HSE06+D3(BJ) run on rhombohedral Ca2SCl2 in R-3m finished: calculated largest gap near E_F = 4.877 eV, calculated energy gap between occupied and unoccupied states = 4.877 eV
hybrid DFT (HSE06) run on orthorhombic LaTaN2O in Fmm2, point defect Si_{N} (6-fold site), 1 in 16 finished: calculated largest gap near E_F = 0.549 eV, calculated energy gap between occupied and unoccupied states = 0.000 eV [experiment: undoped LaTaN2O (C2/m): band gap 1.99 eV (powder, diffuse reflectance)]